C18H16N2O4 (P-1): theory against experiment

### Volume
| source | value | notes |
|---|---|---|
| expt. | 9.92 Å³/atom | 293 K, diffraction |
| rVV10 | 9.314 Å³/atom | calculated |
| PET-OMat-S+D3(BJ) (machine-learned potential) | 9.353 Å³/atom | calculated |
| HSE06+D3 | 9.515 Å³/atom | calculated |
| r2SCAN+D3(BJ) | 9.243 Å³/atom | calculated |
| r2SCAN+rVV10 | 9.14 Å³/atom | calculated |
| r2SCAN+D3(BJ)-ATM | 9.349 Å³/atom | calculated |